Computed values

We ran r2SCAN on orthorhombic Ti$_3$Pd$_2$In$_3$ in No. 71 and found that its V/N is 17.9 Å³ per atom.

When monoclinic PbTcO$_4$F in No. 12 is calculated with r²SCAN+rVV10, the V/N is 19.1 Å³ per atom.

We ran r2SCAN on La2B5 in C2/c and found that its V/N is 14.4 Å³ per atom.

When KBa2RhH8 in P-3m1 is calculated with r2SCAN, the V/N is 15.0 Å³ per atom.

We ran r²SCAN+U on Ni5(PO4)4 in P-1 and found that its V/N is 11.4 Å³ per atom.

When monoclinic Np$_2$PuScP$_4$ in No. 10 is calculated with r2SCAN, the V/N is 22.6 Å³ per atom.

We ran r²SCAN+rVV10 on tetragonal Tl$_2$GeI$_2$Cl$_2$ in No. 139 and found that its V/N is 33.0 Å³ per atom.

When monoclinic EuY$_3$S$_6$ in No. 11 is calculated with r2SCAN, the V/N is 23.8 Å³ per atom.

We ran r2SCAN on RaSrYNbO6 in C2/c and found that its V/N is 14.9 Å³ per atom.

We ran r2SCAN on rhombohedral SrPtZnAl in No. 160 and found that its V/N is 22.8 Å³ per atom.

We ran r2SCAN on Pd4Cu5Si in P-1 and found that its V/N is 12.9 Å³ per atom.

When monoclinic In$_7$Sn$_3$Bi$_2$ in No. 10 is calculated with r2SCAN, the V/N is 28.2 Å³ per atom.

We ran r²SCAN+rVV10 on rhombohedral Na$_3$La$_3$PaS$_8$ in No. 166 and found that its V/N is 26.5 Å³ per atom.

When trigonal La$_3$Rh$_9$P$_2$ in No. 164 is calculated with r2SCAN, the V/N is 17.4 Å³ per atom.

We ran r²SCAN+rVV10 on monoclinic Na$_2$PbThSe$_4$ in No. 10 and found that its V/N is 27.5 Å³ per atom.

We ran r2SCAN on monoclinic Hf$_3$Pd$_2$Ga$_4$ in No. 12 and found that its V/N is 17.0 Å³ per atom.

We ran r²SCAN+rVV10 on rhombohedral Rb$_4$PtP$_2$ in No. 166 and found that its V/N is 36.9 Å³ per atom.

We ran r2SCAN on tetragonal Ba$_3$OsO$_7$ in No. 127 and found that its V/N is 15.9 Å³ per atom.

We ran r2SCAN on CsBC2F8 in P21/m and found that its V/N is 15.0 Å³ per atom. In experiments on CsBC2F8 (P21/m), the volume is 15.45 Å³/atom (diffraction).

When Sc5ZrPd6 in Immm is calculated with r2SCAN, the V/N is 18.1 Å³ per atom.

When MgPd5Au2 in Pbam is calculated with r2SCAN, the V/N is 15.6 Å³ per atom.

When monoclinic Sc$_2$Hf$_3$Co$_2$ in No. 12 is calculated with r2SCAN, the V/N is 19.3 Å³ per atom.

We ran r2SCAN on monoclinic AgRuVO$_6$ in No. 15 and found that its V/N is 11.4 Å³ per atom.

We ran r2SCAN on tetragonal Zr$_2$FeCu in No. 123 and found that its V/N is 17.0 Å³ per atom.